Crystal, Space group, System, experimental value, Method, Result
SrMgAg2Al2, P-3m1, -, -, r²SCAN, unscreened plasma energy of free electrons 5.40 eV; least unscreened plasma energy over polarisations 2.08 eV; lowest plasmon 10.43 eV; plasmonic quality −ε1/ε2 at 633 nm 0.29; sunlight absorbed by an opaque piece 35 %; daylight through a 10 nm film 24 %
CsZn3F9, P6/mmm, -, -, r²SCAN, absorption of a small sphere in water (400 to 700 nm) 16 μm²/μm³; absorption of a small sphere in water (700 to 1350 nm) 45 μm²/μm³
LaAg5Cl8, I-4, -, -, r²SCAN, "electrons per atom (filled shells, Ag 4d) 9.9; band centre from the valence band top (filled shells, Ag 4d) -1.97 eV; electrons per atom (filled shells, La 5d) 1.6; electrons per atom (filled shells, La 4f) 0.2; band centre from the valence band top (filled shells, La 4f) -2.36 eV; electrons per atom (filled shells, Cl 3p) 5.5"
Ti4CuAlN2, P-6m2, -, -, r²SCAN, absorption of a small sphere in water (400 to 700 nm) 14 μm²/μm³; absorption of a small sphere in water (700 to 1350 nm) 5.7 μm²/μm³
TlCoSbCl6, P312, -, -, r2SCAN+U+rVV10, nearest neighbours (Co–Cl) 2.46 Å; nearest neighbours (Sb–Cl) 2.66 Å; nearest neighbours (Tl–Cl) 3.14 Å
C4H11NO2, P21/c, -, -, r2SCAN+SOC, valence spin splitting 0.00 meV; valence spin splitting coefficient α 0.00 eV Å; conduction spin splitting 0.00 meV; conduction spin splitting coefficient α 0.00 eV Å
KNaAgPS4, I-4, -, -, r2SCAN shifted to the HSE06 gap, refractive index at long wavelengths 2.10; electronic permittivity 4.42; refractive index at 589 nm 2.18; birefringence at long wavelengths 0.081; birefringence at 589 nm 0.089; Abbe number 18
Ba2InAl4Ge3, P-4m2, -, -, r²SCAN, plasma frequency 4.76 eV; rms Fermi velocity 7.79 ×10⁵ m/s; resistivity times mean free path 18.8 ×10⁻¹⁶ Ω m²; lowest plasma frequency 1.26 eV; highest plasma frequency 5.76 eV; resistivity times mean free path along best axis 13.1 ×10⁻¹⁶ Ω m²
lanthanum(III) molybdate, C2/c, -, volume 15.21 Å³/atom (diffraction), r²SCAN, volume 15.2 Å³ per atom
LiPuBr4, P2/m, -, -, r2SCAN+rVV10, magnetic moment 0.00 μB per atom
BaCa4Mg, P4/mmm, -, -, r²SCAN, plasma frequency 2.99 eV; rms Fermi velocity 4.23 ×10⁵ m/s; resistivity times mean free path 27.1 ×10⁻¹⁶ Ω m²; lowest plasma frequency 1.79 eV; highest plasma frequency 3.43 eV; resistivity times mean free path along best axis 21.2 ×10⁻¹⁶ Ω m²
Sn6SiO8, P63mc, -, -, r²SCAN, distance to the next valence band 0.00 eV
WCrIr2, I4/mmm, -, -, r²SCAN, colour CIELAB (L*) 81; colour CIELAB (a*) 0.00; colour CIELAB (b*) -1; colour CIELAB (C*) 1
RuIr2, P-3m1, 99Ru Mössbauer spectrum, -, r²SCAN, isomer shift against Ru metal (Ru) -0.09 mm/s; quadrupole coupling (Ru) -0.02 mm/s; field gradient Vzz (Ru) -0.22 ×10²¹ V/m²; field gradient's asymmetry (Ru) 0.00
La2Pt4In3Ge, P-4m2, -, -, r²SCAN, resistivity times mean free path along worst axis 34.6 ×10⁻¹⁶ Ω m²
Fr3Mn2O8, R-3m, -, -, r2SCAN+U, formation energy -1.53 eV per atom